Computed values

compound & symmetry & system & experimental value & theory & remark & electron band mass [m₀] \\
\hline
LaLuAl2O6 & P-3m1 & - & - & WC & - & 0.38 \\
SbAs$_3$Te$_6$ & P2$_1$/m & +3.6% biaxial strain in (001), no Poisson relaxation & - & r²SCAN & - & 0.19 \\
CdZn$_3$S$_2$Te$_2$ & R3m & - & - & r²SCAN & doubtful: the gap is so narrow that the bands may be inverted & 0.12 \\
GaBr$_2$ & Cm & at the lattice parameters of GaI$_2$ & - & optB88-vdW & doubtful & 3.31 \\
KNaTl$_2$Cl$_8$ & I$\bar{4}$ & - & - & GGA-PBEsol & - & 0.52 \\
Cu3AgTiTe4 & I222 & -2.4% biaxial strain in the (001) plane, other dimensions held & - & GLLB-SC & - & 0.74 \\
CSe$_2$ & P4$_2$/mnm & P = 1 GPa & - & optB86b-vdW & doubtful & 1.05 \\
Sr$_4$P$_2$ClI & R$\bar{3}$m & - & - & LDA (VWN) & - & 0.45 \\
BeTe & F$\bar{4}$3m & ε$_{biax}$ = -0.8% in the (111) plane & - & r²SCAN & - & 0.35 \\
GeBr$_4$ & I$\bar{4}$2m & P = 1.5 GPa & - & LDA & - & 0.59 \\
LaGaH$_4$F$_2$ & I4/mmm & at the lattice parameters of LuGaH$_4$F$_2$ & - & GGA-PBEsol & - & 0.80 \\
C$_6$H$_{10}$INO$_2$ & P$\bar{1}$ & P = 2 GPa & - & rVV10 & doubtful & 3.06 \\
Ba$_4$Zn$_2$PNAs$_2$ & Pm & ε$_{biax}$ = -1.5% in the (001) plane & - & BLYP+D3(BJ) & doubtful & 0.73 \\
WTe2 & P-6m2 & - & - & r²SCAN+rVV10 & doubtful & 0.45 \\
BaHfPb$_2$O$_6$ & F$\bar{4}$3m & - & - & r²SCAN+rVV10 & - & 0.37 \\
wurtzite ZnTe & - & uniaxial strain ∥ [11$\bar{2}$0]: +2% & unstrained ZnTe (F-43m): electron mass = 0.13 m_e & rMGGAC & - & 0.24 \\
In$_7$GaAs$_4$P$_4$ & Pm & - & - & r²SCAN & - & 0.04 \\
Cd2SeTe & P-4m2 & +2% uniaxial strain along [100] & - & r²SCAN & - & 0.09 \\
Cs$_3$MoO$_3$H$_3$ & R3 & +2% strain along [1$\bar{1}$00], no Poisson relaxation & - & GGA-PBEsol & - & 1.08 \\
In$_2$BAl$_5$N$_8$ & Cm & - & - & r²SCAN & - & 0.28 \\
Sr$_2$HfPtO$_6$ & C2/m & P = 20 GPa & - & r²SCAN & doubtful & 0.47 \\
Ca$_2$Ti$_2$SnO$_8$ & C2/m & +3% strain along [001], no Poisson relaxation & - & LDA & doubtful & 2.10 \\
N-Nb$_2$O$_5$ & - & ε$_{biax}$ = -1% in the (001) plane & Nb2O5 (α): electron mass = 4 m_e (oxygen-deficient, n-type, Seebeck effect) & HSE & - & 0.69 \\
C$_8$H$_{32}$N$_4$O$_{16}$P$_4$ & I$\bar{4}$ & - & - & HSE06+D3(BJ) & - & 0.99 \\